compound & space group & functional & remark & result & lab value \\
\hline
kotulskite (palladium monotelluride) & P6_3/mmc, No. 194 & r2SCAN+rVV10 & - & density 9.07 g/cm³; energy above competing phases 14 meV/atom; cohesive energy 3.84 eV/atom; states at Fermi level 0.52 per eV per atom & density = 9.18 g/cm³ (kotulskite, nickeline type), cohesive energy = 626 kJ/mol (heats of formation) \\
Cu3InO6 & Cmmm, No. 65 & Boltzmann equation in the hybrid HSE06 & without scattering by spins, k-mesh untested & ratio of the best direction's lattice thermal conductivity to the worst's at 300 K by the Boltzmann equation in HSE06 1.23; lattice thermal conductivity in its worst direction at 300 K by the Boltzmann equation in HSE06 11.49 W/(m K); mean lattice thermal conductivity in HSE06 at 300 K 12.9 W/(m K) & - \\
CdGa4As4S & R3m & r2SCAN's bands fitted to HSE06's (with spin-orbit coupling) & - & band gap of the bands used, in HSE06 with spin-orbit coupling 1.37 eV & - \\
Si4Ta3Th2 & P2_1/c, No. 14 & r²SCAN & - & shear modulus 95 GPa; Young's modulus 237 GPa & - \\
Ba2Sb & Fm-3m & r2SCAN+rVV10 & - & volume 46 Å³ per atom & - \\
Hg3Li(20-21) surface & P6_3/mmc, No. 194 & r²SCAN & - & work function 4.0 eV & - \\
Al2CuISe3 & Cm, No. 8 & r²SCAN & - & lattice thermal conductivity along a at 300 K by the Boltzmann equation in r2SCAN 3.71 W/(m K); lattice thermal conductivity along b at 300 K by the Boltzmann equation in r2SCAN 6.47 W/(m K); lattice thermal conductivity along c at 300 K by the Boltzmann equation in r2SCAN 3.05 W/(m K); free path beyond which half of the heat is carried at 300 K by the Boltzmann equation in r2SCAN 65.0 nm; mean lattice thermal conductivity with one isotope of each element at 300 K by the Boltzmann equation in r2SCAN 4.42 W/(m K); share of the heat-carrying phonons' scattering that is by four-phonon collisions at 300 K by the Boltzmann equation in r2SCAN 13.5 % & - \\
Ba3O9Y4 & R32, No. 155 & r2SCAN0 & - & calculated least direct gap 5.82 eV; density 5.61 g/cm³; energy above competing phases 27 meV/atom & Ba3O9Y4 (R3): band gap = 5.59 eV (powder, diffuse reflectance) \\